DFT results

When AgInTe2 [I-42d] is calculated with DFT-HSE06 (remark: doubtful: it includes the strain energy of another functional's geometry), the formation energy per atom is -0.42 eV per atom. Experiment gives it a formation enthalpy of -123 kJ/mol. We ran DFT (LDA) on LaPdGa6 [P4/mmm] (remark: doubtful) and found that its density of states N(E) averaged over approximately E_F ± 0.2 eV is 0.304 states/eV per atom. We ran DFT (LDA) on WCuAl4 [I4/mmm] (remark: without LO-TO splitting) and found that its highest phonon wavenumber at q = 0 (without LO–TO splitting) is 420 cm⁻¹. We ran DFT-PBEsol on Mg2SeTe [P3m1] and found that its calculated minimum direct band gap is 1.702 eV. We ran PET-OMat-S (machine-learned potential) on AlGa5Mn4Ru2 [I4mm] (remark: not the ground state; doubtful: it relaxed to a cell whose proportions differ from the given one's by over 8%) and found that its maximum phonon frequency at Γ (simulation cell) is 309.0 cm⁻¹ and its excess enthalpy over a mechanical mixture of P4/mmm Mn2RuAl3 and P4/mmm Mn2RuGa3 is -5.711 meV atom⁻¹. We ran DFT (LDA) on KIO3 [R3c] and found that its volume is 15.7 Å3/atom. As measured, KIO3 (P1) has a volume of 17.76 Å³/atom (diffraction). We ran DFT (LDA) on Ag3Ga [Pm-3m] (remark: without LO-TO splitting) and found that its highest phonon wavenumber at q = 0 (without LO–TO splitting) is 181 cm⁻¹. When Mg2C3 [Pnnm] (-2.4% biaxial strain in the (001) plane) is calculated with DFT-HSE06, the calculated minimum direct band gap is 3.873 eV, the strain-induced change in total energy is 9.377 meV atom⁻¹ and the direction-averaged in-plane stress σ_ip (positive for tension) is -4.893 GPa. When Ru3Zr5 [P4/mmm] (-2.25% [110] uniaxial strain, lateral dimensions fixed) is calculated with DFT-HSE06, the density of states N(E) averaged over approximately E_F ± 0.2 eV is 0.517 states/eV per atom, the strain-induced change in total energy is 8.081 meV atom⁻¹ and the tension-positive uniaxial stress is -6.372 GPa. When CaLaP4Ru4 [Cmmm] is calculated with LDA (VWN), the density of states N(E) averaged over approximately E_F ± 0.4 eV is 0.413 states/eV per atom. We ran DFT (LDA) on HfZrPt4Ni2 [I4/mmm] and found that its volume is 14.5 Å3/atom. We ran DFT-HSE06 on CuFr2I6Mo [Fm-3m] (remark: not the ground state) and found that its a-axis length is 11.58 angstrom, its theoretical density is 5.849 g/cm^3, its mean nearest-neighbour (NN) spacing is 3.099 angstrom, its minimum first-shell coordination distance d_min of Cu is 2.954 angstrom and its maximum distance from Cu to its first-shell neighbors is 2.954 angstrom. When CaN4P2 [Cc] is calculated with DFT-r2SCAN, the average distance d_avg from P to the 4 nearest atoms is 1.639 angstrom. When GaOPZn [Pca2_1] is calculated with DFT-r2SCAN, the reciprocal of the direction-averaged inverse hole effective mass is 1.223 m0. We ran DFT-PBEsol on Cu2O [Cmcm] and found that its formation energy per atom is -0.29 eV per atom. When Cu2O (cuprite, Pn-3m) is measured, the formation enthalpy is -168.6 kJ/mol, or -0.5825 eV/atom (298 K). When In5Ni6Sn [R32] is calculated with r2SCAN+rVV10, the density of states N(E) averaged over approximately E_F ± 0.4 eV is 0.501 states/eV per atom and the excess enthalpy over a mechanical mixture of P63/mmc NiSn and P63/mmc NiIn is -3.519 meV atom⁻¹. When AlNbO6PbSr [F-43m] is calculated with DFT-PBEsol, the static k value is 73.4. We ran DFT-HSE06 on Ga3Ru2 [I4/mmm] (remark: without LO-TO splitting) and found that its highest phonon wavenumber at q = 0 (without LO–TO splitting) is 252 cm⁻¹. We ran DFT-PBEsol on AlGaSTe2 [Cc] and found that its one-third of the trace of the high-frequency dielectric tensor is 8.167 and its direction-averaged n(0) is 2.858. We ran DFT-PBEsol on O6PtSrTe [P312] (remark: doubtful) and found that its electron effective mass m* is 2.25 m0. When MoW [C2/m] (lattice fixed to that of TaMo) is calculated with DFT-PBEsol, the density of states N(E) averaged over approximately E_F ± 0.2 eV is 0.548 states/eV per atom, the direction-averaged Drude plasma frequency is 7.306 eV and the direction-averaged ρλ is 7.907 10⁻¹⁶ Ω m². When BeMn3Te4 [P3m1] is calculated with PBEsol+SOC (remark: not the ground state), the net magnetic moment μ is 1.86 μB per atom. When Cd3Zn4O7 [R3m] is calculated with r2SCAN+rVV10, the volume is 13.4 Å3/atom. We ran DFT-PBEsol on CuMoNi2 [I-4m2] and found that its formation energy per atom is 0.10 eV per atom.